Task: estimate the r²SCAN result for Sr2BiGaO6 [R-3].
Answer: atomic volume 13.0 Å³ per atom

Task: estimate the HSE06+D3 result for FeOCl-type zirconium nitride bromide.
Answer: calculated bandgap 2.91 eV

Q: What does r²SCAN give for NiAs-type rhodium monotelluride?
A: The total magnetic moment per atom is 0.00 μB/atom.

Task: estimate the r²SCAN result for delta-AuSn.
Answer: density ρ 11.39 g cm⁻³, energy relative to competing phases -43 meV atom⁻¹, atomisation energy per atom 3.47 eV/atom and density of states at the Fermi energy 0.32 per eV per atom
In experiments on it, the density is 11.6 g/cm³ (NiAs type).

Q: What does r²SCAN give for LaCuAl3 [I4mm]?
A: The density ρ is 4.80 g cm⁻³, the energy relative to competing phases is -31 meV atom⁻¹, the atomisation energy per atom is 4.23 eV/atom and the density of states at the Fermi energy is 0.27 per eV per atom.

Q: What does r²SCAN give for CaAcAgSi2 [No. 63]?
A: The atomic volume is 24.8 Å³ per atom.

Q: What does r²SCAN give for the (001) face of Pa (protactinium) [No. 139]?
A: The surface energy σ is 1.97 J/m^2.

Q: What does r2SCAN+rVV10 give for LuSbTe [No. 129]?
A: The E_form is -1.13 eV/atom.

Q: What does HSE06+D3 give for Pb2(BO3)I [No. 150]?
A: The atomic volume is 21.8 Å³ per atom.

Q: What does r2SCAN+rVV10 give for YPdAs [No. 129]?
A: The calculated bandgap is 0.00 eV.

Task: estimate the r2SCAN+rVV10 result for the (102) face of WO3 (tungsten trioxide) [No. 14] (against: Si).
Answer: ionization energy (IE) calculated with a semilocal XC functional 9.18 eV and electron affinity (semilocal DFT) 6.84 eV

Q: What does r2SCAN+rVV10 give for the (010) CaThSi3 surface [No. 63]?
A: The surface energy σ is 0.67 J/m^2.

Task: estimate the r²SCAN result for Ba3Sm4O9 [R3].
Answer: density ρ 6.58 g cm⁻³ and energy relative to competing phases 41 meV atom⁻¹

Q: What does r²SCAN give for Li3Bi5I12 [No. 146]?
A: The density ρ is 5.12 g cm⁻³, the energy relative to competing phases is 36 meV atom⁻¹ and the atomisation energy per atom is 2.26 eV/atom.

Q: What does r²SCAN give for RbTlTa2O6 [No. 74]?
A: The total magnetic moment per atom is 0.00 μB/atom.

Task: estimate the GGA-PBE result for CsRh2P2 [No. 139].
Answer: total magnetic moment per atom 0.00 μB/atom

Task: estimate the r²SCAN result for ScMg2 [No. 164] (remark: the magnetic order is undecided).
Answer: max. atomic moment 0.35 μ_B, volume magnetization μ0M 0.09 T, magnitude of the spin polarization at the Fermi level 7 % and FM stabilisation energy against the most favourable competing order 2 meV per magnetic atom

Task: estimate the HSE06 defect energies with PBEsol corrections in mass action result for 4H-SiC, doped with 10^18 cm⁻³ Al, grown at 1600 °C with anion share 1 (remark: an upper limit).
Answer: log10 of the compensating charge concentration in cm⁻³ 12

Q: What does r2SCAN+D4 give for 1T-platinum disulfide [No. 164]?
A: The atomic volume is 18.9 Å³ per atom.
Experiment gives it a volume of 18.26 Å³/atom (diffraction).

Task: estimate the r2SCAN+rVV10 result for perovskite SrHfS3 [Pnma].
Answer: density ρ 5.23 g cm⁻³, energy relative to competing phases 12 meV atom⁻¹ and atomisation energy per atom 5.68 eV/atom

Task: estimate the PBE0 result for Cs2PtF6 (cesium hexafluoroplatinate(IV)) [No. 225].
Answer: atomic volume 21.6 Å³ per atom

Q: What does r2SCAN give for ZnTe–MgTe alloy (20% MgTe) doped with Li to 10^18 cm⁻³, grown at 800 °C, anion share 1 and a hydrogen partial pressure of 10^−1 bar, with a post-growth anneal at 500 °C?
A: The log10 of the solubility limit in cm⁻³ is 20.46 and the solute supersaturation Δμ is -0.807 eV.

Task: estimate the r2SCAN+rVV10 result for Lu2HfO4I2 [No. 139].
Answer: total magnetic moment per atom 0.00 μB/atom

Task: estimate the r²SCAN result for the (110) AcCuAlSi2 surface [No. 107].
Answer: work function Φ 4.16 eV

Task: estimate the r²SCAN result for NaSrPO4 [No. 156].
Answer: total magnetic moment per atom 0.00 μB/atom

Task: estimate the r2SCAN+rVV10 result for Pt23Ag8Ge5 [No. 5].
Answer: density ρ 17.01 g cm⁻³, energy relative to competing phases 32 meV atom⁻¹, atomisation energy per atom 5.36 eV/atom and density of states at the Fermi energy 0.49 per eV per atom

Task: estimate the r2SCAN result for AlSb–GaSb alloy (28% GaSb) doped with Zn to 10^19.35 cm⁻³, grown at 700 °C, anion share 0.4 and a hydrogen partial pressure of 10^−1 bar, with a post-growth anneal at 450 °C (remark: in holes, at the solubility limit).
Answer: log10 of the doping limit in cm⁻³ 20.37

Q: What does r²SCAN give for Ta3S2 [No. 13]?
A: The density ρ is 10.90 g cm⁻³, the energy relative to competing phases is 35 meV atom⁻¹, the atomisation energy per atom is 6.80 eV/atom and the density of states at the Fermi energy is 0.10 per eV per atom.

Q: What does r²SCAN give for Nb5Si3 [I4/mcm]?
A: The density ρ is 7.07 g cm⁻³, the energy relative to competing phases is -61 meV atom⁻¹, the atomisation energy per atom is 6.51 eV/atom and the density of states at the Fermi energy is 0.37 per eV per atom.
As measured, Nb5Si3 (I4/mcm) has a density of 7.16 g/cm³.

Task: estimate the r²SCAN result for Zn3V2O8 [Imm2].
Answer: calculated direct gap Eg^dir 3.14 eV
In the lab, Zn3V2O8 (Cmce) shows a band gap of 2.96 eV (powder, UV-vis absorption edge with integrating sphere).

Task: estimate the band alignment (HSE06, as a correction to r2SCAN+rVV10) result for the (001) ordered ZnPSe0.5S2.5 surface [No. 2].
Answer: energy difference EC − E(H⁺/H₂) at pH 7 (HSE06, vacuum scale) 0.64 eV, HSE06 driving force for water oxidation at pH 7 1.23 eV and lower of the HER and OER driving forces at pH 7 for the most stable facet (HSE06) 0.64 eV

Q: What does r2SCAN+rVV10 give for Ca2Y3Au4 [No. 139]?
A: The E_form is -0.79 eV/atom.